DFT results

When Al₆SbP₂As₃ (10-10) in P31m, trigonal (12.0 Å film) is calculated with HSE06@PBE, the electron affinity (EA) is 3.56 eV. When a (100)-cut slab of KAlF₄ (about 7 Å thick (on the ordered crystal's own axes)) is calculated with r²SCAN, the electron affinity (EA) is 2.03 eV. We ran DFT-LDA on B₃N₂P (100) in Imm2, orthorhombic (8.3 Å film) and found that its electron affinity (EA) is 4.64 eV. We ran r²SCAN on Al₃NPAs (11-20) in P3m1, trigonal (3.7 Å film) and found that its electron affinity (EA) is 3.67 eV. We ran GGA-PBEsol on a 2D sheet of Si₃H and found that its electron affinity (EA) is 3.84 eV. When a 2D sheet of GeSb₂Te₄ in R3m, rhombohedral (1 layer) is calculated with rev-vdW-DF2 (remark: doubtful), the electron affinity (EA) is 4.38 eV. When the (010) surface of GeSiO4 in Cmmm (12.3 Å film) is calculated with GGA-PBE, the electron affinity (EA) is 5.97 eV. We ran HSE06@PBE on ordered Cd₀.₅Zn₀.₅Se (010) in Pmc2₁, orthorhombic (21.6 Å film) and found that its electron affinity (EA) is 4.22 eV. We ran HSE06@PBE on GaNO₄ (100) in I-4, tetragonal (4.5 Å film) and found that its electron affinity (EA) is 3.96 eV. As measured, AgCl (Fm-3m) has an electron affinity of 3 eV. When B1 AgCl (110) (9.6 Å film) is calculated with GGA-PBE, the electron affinity (EA) is 4.51 eV. We ran HSE06@PBE on ordered Na₀.₅Li₀.₅S (010) in C2/m, monoclinic (11.4 Å film) and found that its electron affinity (EA) is 3.23 eV. We ran GGA-PBEsol on a 2D sheet of TiPt₂Te₂Se₄ (remark: doubtful) and found that its electron affinity (EA) is 4.33 eV. When the (11-20) surface of CuPt-ordered GaAlAs2 in R3m (8.1 Å film) is calculated with DFT-LDA, the electron affinity (EA) is 4.33 eV. When the (001) surface of YNbO4 in P2/c (5.3 Å film) is calculated with DFT-LDA, the electron affinity (EA) is 3.41 eV. When half-Heusler ZrCoSb (110) (10.8 Å film) is calculated with GGA-PBE, the electron affinity (EA) is 3.92 eV. When the (11-20) surface of Mg2Cd2HgS5 in R3m (8.2 Å film) is calculated with GGA-PBEsol, the electron affinity (EA) is 4.22 eV. Measurements on CdS (P63mc) find an electron affinity of 4.5 eV. We ran GGA-PBEsol on the (10-10) facet of greenockite (CdS) (7.1 Å film) and found that its electron affinity (EA) is 4.35 eV. When ZrS₂ (010) in P2₁/c, monoclinic (6.3 Å film) is calculated with GGA-PBEsol, the electron affinity (EA) is 3.56 eV. We ran RPBE on a (11-20)-cut slab of ordered Sc₀.₅In₀.₅N (about 7 Å thick, with Y for the outermost Sc) and found that its electron affinity (EA) is 2.80 eV. When M'-YTaO₄ (010) (16.3 Å film) is calculated with GGA-PBE, the electron affinity (EA) is 3.47 eV. We ran WC on hexagonal La₂O₂S (11-20) (6.0 Å film) and found that its electron affinity (EA) is 1.37 eV. When a 2D sheet of MoSSe is calculated with HSE06@PBE, the electron affinity (EA) is 3.73 eV. We ran r2SCAN+D3(BJ) on In₂GaP₃ (100) in I-4m2, tetragonal (4.0 Å film) and found that its electron affinity (EA) is 3.73 eV. Experimentally, the (110) surface of InP (F-43m) has an electron affinity of 4.4 eV ((110) face, derived from the photoelectric threshold). We ran HSE06@PBE on the (110) surface of zinc-blende InP in F-43m (16.6 Å film) and found that its electron affinity (EA) is 3.88 eV.